According to DFT-PBEsol, TlLiNiF4 [I4mm] (remark: doubtful) has a hole mass (harmonic mean over directions) of 5.774 m_e.

At the MACE-MPA-0 (machine-learned potential) level, AsGaY2N4 [Pm] shows a formation energy of -0.75 eV per atom.

According to DFT-PBE, ZrMoCo6 [Pmm2] has a volume of 12.4 Å³ per atom.

At the PBE+SOC level, cubic niobium carbide shows a density of states within about 0.2 eV of the Fermi level of 0.368 states/eV per atom and a mean Fermi velocity of 7.985 10⁵ m/s.

When ZrO2 (monoclinic, P21/c) is measured, the smallest direct gap is 5.3 eV (electron energy loss spectroscopy). At the DFT (LDA) level, cubic zirconia shows a calculated smallest direct gap of 3.834 eV.

When Ag (Fm-3m) is measured, the C44 is 45.4 GPa (cubic, 298 K). At the DFT-PBEsol level, 3C-silver shows an elastic constant C44 of 53.57 GPa.

According to SevenNet-0+D3(BJ) (machine-learned potential), Bi3TaO7 [P-1] has a lowest optical phonon at the zone centre (negative if imaginary) of 46.69 cm⁻¹.

When SiC (3C, F-43m) is measured, the smallest direct gap is 6.0 eV (298 K). According to GW (G0W0@PBE), SiC (silicon carbide) [P3m1] has a calculated smallest direct gap of 3.808 eV.

At the EAM (force field) level, TaW2Mo [Pmmm] shows a lowest optical phonon at the zone centre (negative if imaginary) of 119.8 cm⁻¹.

At the DFT-PBEsol level, Pd3Pb2S2 [R-3m] shows a formation energy of -0.44 eV per atom.

Experiment gives GaTlSe2 (C2/c) a band gap of 1.93 eV (indirect). At the HSE03 level, GaTlSe2 [R-3m] shows a calculated band gap of 0.00 eV.

At the DFT-PBE level, GaBP2 [R3m] (-1.6% biaxial strain in the (0001) plane) (remark: doubtful: the gap is so narrow that the bands may be inverted) shows a hole mass (harmonic mean over directions) of 0.269 m_e.

According to DFT-PBE, BaPbZr2O6 [Pmm2] (+1% biaxial strain in the (001) plane) (remark: doubtful) has a mean electron effective mass of 0.72 electron masses.

According to DFT (r2SCAN), Zr2CN [P4/mmm] (+2.4% biaxial strain in the (001) plane, other dimensions held) has a calculated band gap of 0.00 eV.

At the HSE06@PBE level, KLaZr2O6 [I-42m] (-3.6% biaxial strain in the (001) plane) (remark: doubtful: the pseudopotential, basis or grid may have caused an error) shows a calculated smallest direct gap of 6.016 eV.

When unstrained CaCd2P2 (P-3m1) is measured, the band gap is 1.58 eV (powder, photoluminescence). According to HSE06@PBE, CaCd2P2 [P-3m1] (-0.8% uniaxial strain along [11-20]) has a calculated band gap of 1.67 eV.